Computed values

Crystal  Space group  observed  Theory  Result
rock-salt manganous oxide  -  ordered moment = 4.79 μB (for Mn)  PBE0  largest atomic moment 4.25 μB; magnetisation 0.00 T; lead of parallel spins over the best other order -88 meV per magnetic atom
BaCu2S2  C2/m  -  DFT (r2SCAN)  net moment 0.00 μB per atom
LaIrPtSi$_{2}$  No. 129  -  DFT (r2SCAN)  energy of formation -1.19 eV per atom
strontium monoxide  No. 8  SrO (Fm-3m): formation enthalpy = -592 kJ/mol (298 K, Kubaschewski thermochemical tables)  DFT (r2SCAN)  energy of formation -2.83 eV per atom
chromic fluoride  No. 227  -  r2SCAN+U  volume 16.5 Å³ per atom
LiCa$_{2}$Ge  No. 225  -  DFT (r2SCAN)  density 2.71 g/cm³; energy above competing phases 94 meV/atom; cohesive energy 2.85 eV/atom; states at Fermi level 0.46 per eV per atom
antimony mononitride  No. 62  -  hybrid DFT (HSE06)  theoretical least direct gap 1.73 eV
CsLi2As  R-3m  -  r2SCANh  energy of formation -0.73 eV per atom
HfFe$_{2}$Si$_{2}$  No. 57  -  DFT (PBE)  net moment 0.00 μB per atom
CsSr$_{3}$GeCl$_{3}$  No. 221  -  DFT (r2SCAN)  density 3.60 g/cm³; energy above competing phases 69 meV/atom; cohesive energy 3.55 eV/atom
SnGe2O6  P42/mnm  -  DFT (PBEsol)  energy of formation -1.71 eV per atom
MgVBrCl$_{3}$  No. 10  -  r2SCAN+U  volume 24.4 Å³ per atom